Computed values

Q: What does r²SCAN give for In₄Au₂Cu (R3̄m) (remark: without LO-TO splitting)?
A: The maximum zone-center phonon frequency (no LO-TO splitting) is 211 cm⁻¹.

Q: What does SOGGA give for NaInS2 (P3m1)?
A: The static dielectric constant ε0 is 11.8.

Q: What does r2SCAN+rVV10 give for Cd₂Sn₂SeTe₃ (Pm)?
A: The formation energy per atom is -0.36 eV per atom.

Task: estimate the GW (G0W0@r2SCAN) result for AlBP₂ (Pmn2₁) (+1.6% axial strain in the [001] direction).
Answer: calculated energy gap 1.53 eV

Q: What does GGA-PBEsol give for Cu₂IrHf (P4/mmm)?
A: The formation energy per atom is -0.31 eV per atom.

Task: estimate the CHGNet 0.3.0 (machine-learned potential) result for FeO (iron monoxide) (P4₂/mmc) (remark: not the ground state; without LO-TO splitting).
Answer: maximum zone-center phonon frequency (no LO-TO splitting) 508 cm⁻¹
In experiments on FeO (rock salt, Fm-3m), the highest zone-centre phonon is 320 cm⁻¹ (inelastic neutron scattering).

Task: estimate the HSE result for AlWNb (Cmcm).
Answer: lowest zone-center optical phonon frequency (negative if imaginary) 72.70 cm⁻¹

Q: What does r²SCAN give for B2Al4AsSb5 (P3m1) (+6.75% shear strain between [0001] and [1-100])?
A: The total energy per atom referenced to zero strain is 11.83 meV atom⁻¹ and the shear stress τ is 2.252 GPa.

Task: estimate the GGA-PBEsol result for CdCuAgSiTe₄ (I4̄) (+1% biaxial strain parallel to (110)).
Answer: mean atomic volume 29.1 Å³ per atom

Task: estimate the LDA (VWN) result for CaGeTeSe (P2/m).
Answer: hole eff. mass (directional harmonic avg.) 0.522 m0

Task: estimate the HSE result for CdPbSe₂ (P4̄m2).
Answer: calculated min. direct gap 1.580 eV

Task: estimate the HSE result for TiHfZn₂O₆ (R3).
Answer: lowest zone-center optical phonon frequency (negative if imaginary) 100.4 cm⁻¹

Task: estimate the MACE-MPA-0 (machine-learned potential) result for Pd₂NbTi (P4/mmm).
Answer: formation energy per atom -0.41 eV per atom

Task: estimate the GGA-PBEsol result for In₂Nb₅Ti (I4/mmm).
Answer: lowest zone-center optical phonon frequency (negative if imaginary) 78.41 cm⁻¹

Task: estimate the GGA-PBEsol result for AgTeS (P1).
Answer: mean atomic volume 24.9 Å³ per atom

Task: estimate the HSE12 result for In₂AuPd (P3̄m1) (-3% biaxial strain parallel to (0001)).
Answer: calculated energy gap 0.00 eV

Q: What does MS2 give for RhZrLu₂ (P4/mmm)?
A: The electronic DOS in a window of about ±0.2 eV centered on the Fermi energy is 1.034 states/eV per atom and the average Fermi velocity is 2.897 10⁵ m/s.

Q: What does r2SCAN+SOC give for Si₃P₄ (P6₃/m)?
A: The calculated min. direct gap is 0.199 eV.

Q: What does optB88-vdW give for Al₃GaP₃Sb (Pmm2) (remark: doubtful)?
A: The hole eff. mass (directional harmonic avg.) is 0.377 m0.

Task: estimate the r²SCAN result for ZnAu₂Sc₂In₃ (P4̄m2).
Answer: mean atomic volume 19.8 Å³ per atom

Q: What does OFR2 give for AgCuBr₂Cl₂ (C2) (remark: not the ground state; doubtful: it includes the strain energy of another functional's geometry)?
A: The formation energy per atom is -0.50 eV per atom.

Task: estimate the HSE result for AcCuTeO6 (P312) (+1.2% shear strain between [11-20] and [0001]).
Answer: net spin moment 0.22 μB/atom

Task: estimate the r²SCAN result for RuBaAs (P4/nmm) (same cell size and shape as BaRuP).
Answer: average nearest-neighbour interatomic distance 2.713 Å and mean bond length between the As site and its 4 nearest neighbours 2.416 Å

Task: estimate the r2SCAN+D3(BJ)-ATM result for Zn₃Cd₂MgO₆ (P3m1).
Answer: calculated energy gap 0.37 eV